Computed values

Task: estimate the r²SCAN result for La2AcNpO8 in P21/m.
Answer: total magnetic moment per atom 0.00 μ_B/atom

Q: What does r²SCAN+rVV10, averaged at 300 K give for CsYZnSe$_3$ (cesium yttrium zinc selenide) in Cmcm?
A: The avg. m$_h$* is 0.68 m_e.

Q: What does DD-r²SCANH with spin-orbit coupling give for Zn2P3Cl in C2/c?
A: The calculated bandgap energy is 2.65 eV.

Q: What does GGA-PBEsol give for intermetallic BaPtBi$_3$ in I4mm?
A: The total magnetic moment per atom is 0.00 μ_B/atom.

Q: What does time-dependent r²SCAN give for intermetallic W$_3$Pt in Pm$\bar{3}$n?
A: The main peak position of the TDDFT energy-loss function is 26.8 eV.

Q: What does r²SCAN give for LaIrB (lanthanum iridium boride) in P2$_1$3?
A: The total magnetic moment per atom is 0.00 μ_B/atom.

Q: What does HSE give for Hg$_2$GeSe$_4$ in I$\bar{4}$2m?
A: The calculated bandgap energy is 1.38 eV.
In experiments on Hg2GeSe4 (I-4), the band gap is 1.17 eV (powder, UV-vis diffuse reflectance).

Q: What does G0W0 from r²SCAN give for CdInGaTe$_4$ (cadmium indium gallium telluride) in I$\bar{4}$?
A: The smallest vertical quasi-particle gap at the G₀W₀ level with an r²SCAN reference is 2.10 eV and the minimum direct gap minus fundamental gap from G0W0 on top of r2SCAN is 0.00 eV.